LuNbO$_{4}$ (lutetium niobate) (space group Cmmm) (on the lattice of LaNbO4) was studied in GGA-PBEsol, where its average nearest-neighbor distance equals 2.086 angstrom and its mean distance between the lutetium site and the 6 closest atoms equals 2.319 angstrom. cubic strontium nickel tungstate was studied in HSEsol, where its maximum local spin moment equals 1.724 μB. Experimentally, Sr2NiWO6 (tetragonal B-site ordered double perovskite, I4/m) has an ordered moment of 1.9 μB (for Ni, 1.5 K, neutron powder diffraction). Within r2SCAN+D4, SiO2 (space group P6222) (+1% biaxial strain in the (11-20) plane) is found to have a conduction-band effective mass of 0.52 m_e. Measurements on SiO2 (amorphous) find an electron mass of 0.5 m_e (film, tunnelling effective mass, thermally grown thin oxide, Fowler-Nordheim tunnelling). Within MACE-MPA-0 (machine-learned potential), CoMgO$_{2}$ (space group Pmn2$_{1}$) (remark: not the ground state) is found to have a minimum optical phonon frequency ω$_{min}$ at the Γ point (imaginary modes negative) of 98.99 cm-1. Within CHGNet 0.3.0 (machine-learned potential), Na$_{3}$N (sodium nitride) (space group P6$_{3}$/mmc) is found to have a mean atomic volume of 16.9 A^3/atom. Measurements on Na3N (Pm-3m) find a volume of 26.37 Å³/atom (293 K, diffraction). Within GGA-PBE, CrInCN (space group P4/mmm) is found to have a magnetic moment per atom of 0.61 Bohr magnetons per atom. CrBaSb$_{2}$ (space group I4/mmm) (-0.75% uniaxial strain along [001]) was studied in GGA-PBE, where its magnetic moment per atom equals 0.00 Bohr magnetons per atom. HfSSe (space group P3m1) (+4.5% shear strain between [1-100] and [0001]) was studied in GW (G0W0 from PBE), where its calculated lowest direct bandgap equals 2.291 eV. ordered Nb$_{0.5}$Ta$_{0.5}$ (space group Cmmm) was studied in MACE-MPA-0 (machine-learned potential), where its mean atomic volume equals 18.3 A^3/atom. Within PBE+U, rutile manganese difluoride (space group P4$_{2}$/mnm) (remark: without LO-TO splitting) is found to have a highest phonon wavenumber at q = 0 (without LO–TO splitting) of 475 cm-1. In the lab, MnF2 (P42/mnm) shows a highest zone-centre phonon of 480.5 cm⁻¹ (rutile, antiferromagnetic, 5 K, Raman scattering). Within SevenNet-0 (machine-learned potential), InCuAgIr (space group Pmmm) is found to have a bulk modulus of 134 GPa. CaMoTe2Cl (space group I-4m2) was studied in PET-OMat-S (machine-learned potential) (remark: doubtful: it relaxed to a cell whose proportions differ from the given one's by over 8%; without LO-TO splitting), where its highest phonon wavenumber at q = 0 (without LO–TO splitting) equals 226 cm-1. Within MACE-MPA-0 (machine-learned potential), MnFeB2 (space group P21/m) (-0.5% biaxial strain in the (001) plane) is found to have an energy relative to the unstrained structure of 0.616 meV per atom and an average in-plane stress (σ$_{xx}$ + σ$_{yy}$)/2 (tensile > 0) of -2.540 GPa. Within PBE+U, LuCo7O12 (space group Immm) is found to have a heat of formation of -1.59 eV/atom. Within rev-vdW-DF2, B$_{2}$NAs (space group P$\bar{6}$m2) is found to have a crystallographic density D$_{x}$ of 3.433 g cm⁻³, an average nearest-neighbor distance of 1.765 angstrom, an a of 3.057 angstrom, a unit-cell parameter c of 6.607 angstrom and a mean distance between the arsenic site and the 3 closest atoms of 1.765 angstrom. Within DFT-LDA, ordered HfS$_{0.4}$Se$_{1.6}$ (space group P$\bar{3}$m1) is found to have a calculated VBM–CBM gap of 0.16 eV. Experimentally, HfS0.4Se1.6 (alloy, CdI2-type layered hexagonal, P-3m1) has a band gap of 1.35 eV (300 K, optical absorption). WTiNa$_{2}$O$_{6}$ (space group P4/mmm) was studied in DFT-LDA, where its electronic DOS in a window of about ±0.2 eV centered on the Fermi energy equals 0.069 states/eV per atom. ordered Mg$_{0.8}$Zn$_{0.2}$O (space group C2/m) was studied in GGA-PBE, where its a equals 10.00 angstrom, its lattice parameter b equals 3.018 angstrom, its unit-cell parameter c equals 7.387 angstrom, its crystallographic density D$_{x}$ equals 4.152 g cm⁻³, its average nearest-neighbor distance equals 2.123 angstrom and its β angle of the conventional unit cell equals 119.5 deg. Within GGA-PBE, zincblende boron nitride (-1% biaxial strain in the (001) plane) is found to have a minimum optical phonon frequency ω$_{min}$ at the Γ point (imaginary modes negative) of 1042 cm-1, a direction-averaged optical dielectric constant of 4.600, a mean long-wavelength refractive index of 2.145 and a n$_{e}$ − n$_{o}$ of 0.016. In experiments on unstrained BN (cubic, F-43m), the electronic permittivity is 4.5 (300 K) and the refractive index is 2.12. In experiments on unstrained BN (hexagonal layered (hBN), P63/mmc), the size of the birefringence is 0.9 (single crystal, at 250 nm, optically negative, imaging spectroscopic ellipsometry). Within WC, rhombohedral LN (space group R3c) is found to have a calculated VBM–CBM gap of 3.30 eV. Experimentally, LiNbO3 (R3c) has an optical gap of 3.72 eV (single crystal, undoped). Within GGA-PBE, Y$_{4}$P$_{2}$Te$_{3}$ (space group P$\bar{4}$3m) is found to have a heat of formation of -0.82 eV/atom. CaLiP (space group P$\bar{6}$2m) (-1% biaxial strain in the (0001) plane) was studied in DFT-LDA, where its harmonic mean of the directional hole effective masses equals 0.306 m_e. Within rSCAN, ZrTi2PtSi4 (space group Pm) (-1.5% biaxial strain in the (001) plane) is found to have an electronic DOS in a window of about ±0.2 eV centered on the Fermi energy of 0.485 states/eV per atom. Pb2Bi2Se5 (space group P-3m1) (-2% biaxial strain in the (0001) plane) was studied in LDA (VWN), where its calculated VBM–CBM gap equals 0.37 eV. Within PET-OMat-S (machine-learned potential), YSrNa$_{3}$Se$_{4}$ (space group P$\bar{4}$3m) (remark: without LO-TO splitting) is found to have a highest phonon wavenumber at q = 0 (without LO–TO splitting) of 227 cm-1. Pt2Pd2GeSi3 (space group Pm) (at 20 GPa) was studied in GGA-PBEsol, where its mean atomic volume equals 13.8 A^3/atom. Within GGA-PBEsol, smithsonite (zinc carbonate) is found to have a mean atomic volume of 9.3 A^3/atom. Experiment gives it a volume of 9.39 Å³/atom (diffraction). PtCuFe$_{2}$B$_{4}$ (space group Pm) was studied in MACE-MPA-0 (machine-learned potential), where its bulk modulus equals 234 GPa. Within GGA-PBE, InCuAu$_{2}$ (space group P4/mmm) is found to have a heat of formation of -0.08 eV/atom. TiIrO4 (space group Cmmm) (+3.6% shear strain between [010] and [100]) was studied in PW91, where its electronic DOS in a window of about ±0.2 eV centered on the Fermi energy equals 0.384 states/eV per atom, its energy relative to the unstrained structure equals 1.315 meV per atom and its shear component of the stress tensor equals 1.105 GPa. Within PET-OMat-S+D3(BJ) (machine-learned potential), GeSnS3Se (space group P3m1) is found to have a mean atomic volume of 22.0 A^3/atom. Within PET-OMAD-S+D3(BJ) (machine-learned potential), In2GaP2As (space group Imm2) is found to have a heat of formation of -0.20 eV/atom.